crystal	space group	system	experiment	functional	remark	result
monoclinic barium magnesium disilicate	-	substitutional phosphorus on the silicon site, at the chemical potential limit most favorable to the defect	-	r2SCAN with HSE06 band edges	-	defect formation energy at the valence band maximum (q = +1) -3.17 eV; defect formation energy at the valence band maximum (q = -1) 7.55 eV
yttrium carbonate	No. 199	oxygen vacancy, at (0.48, 0, 0.25) on the 12b Wyckoff position	-	r2SCAN with HSE06 band edges	-	N_unpaired (q = +2) 0.00; N_unpaired (q = +1) 1; N_unpaired (q = 0) 0.00; N_unpaired (q = -1) 1; N_unpaired (q = -2) 0.00
NdNi2Si2 (001)	No. 139	outermost layer a half-occupied layer of Nd, subsurface Si	-	r2SCAN	-	surface energy γ 1.72 J/m²
Tm3PbC	No. 221	neutral lead vacancy, lead-rich environment	-	r2SCAN	-	E_form 4.41 eV
La3Ni2Ge4	No. 12	-	-	r2SCAN	-	E_form -0.85 eV/atom
dolomite-type MnSn(BO3)2	-	-	saturation moment per atom 0.502 μB (powder, in a saturating field, 1.8 K, saturation magnetization in fields up to 14 T)	r2SCAN+U	-	net spin moment 0.00 Bohr magnetons per atom
Cu2WO4	P-1	-	Cu2WO4 (P1): band gap 1.97 eV (powder, diffuse reflectance)	r2SCAN	-	computed minimum direct band gap 1.30 eV; computed band gap including spin-orbit coupling 1.25 eV
BaCaO2	No. 62	calcium vacancy, at the chemical potential limit most favorable to the defect	-	r2SCAN with HSE06 band edges	further charges may be stable	defect formation energy at the valence band maximum (q = +1) 2.75 eV; defect formation energy at the valence band maximum (q = 0) 3.00 eV; defect formation energy at the valence band maximum (q = -1) 3.25 eV; defect formation energy at the valence band maximum (q = -2) 4.40 eV
CaZn2In (100)	No. 51	outermost layer Zn, subsurface CaZnIn and, on the other side, outermost layer CaZnIn, subsurface Zn	-	r2SCAN	-	average surface energy 0.88 J/m²; average tensile surface stress (τ11 + τ22)/2 1.3 N/m
LiH2C5O4	P-1	neutral H vacancy, site 2i at 0.35 0.44 0.33, H-rich	-	r2SCAN	-	formation energy before geometry optimization 2.68 eV; change in net magnetisation 1 μB
Ba2ZnTeO6	Fm-3m	(110) surface, ending in 2 O over Ba2ZnTeO2	-	r2SCAN	-	occupied surface-state level above the bulk VBM 0.45 eV; mean of the two principal surface stresses (tension positive) 0.7 N/m
Ra(AsF6)2	No. 1	-	-	r2SCAN+rVV10	-	formation energy relative to the convex hull 0.0 meV per atom; E_coh per atom 3.99 eV/atom; ρ_calc 4.56 g cm⁻³; SOC-corrected formation energy -2.760 eV/atom
Ba2LaSbO6	R-3	Sb on La's site	-	r2SCAN with HSE06 band edges	-	photoluminescence linewidth at 300 K for recombination of a conduction-band electron with the defect in charge state +1 0.63 eV
Ag2BeGeS4 (001)	No. 82	outermost layer a half-occupied layer of AgBe, subsurface 2 S, from the bulk band edges	-	r2SCAN	-	CBM depth below vacuum 4.46 eV
Ti2Ta2C3	C2/m	(201) surface, ending in Ti over C	-	r2SCAN	-	Ti surface-atom displacement along the outward normal, referenced to the slab center -0.11 angstrom
magnesium diselenite	No. 60	substitutional vanadium on the magnesium site	-	r2SCAN with HSE06 band edges	-	N_unpaired (q = +2) 1; N_unpaired (q = +1) 2; N_unpaired (q = 0) 3; N_unpaired (q = -3) 4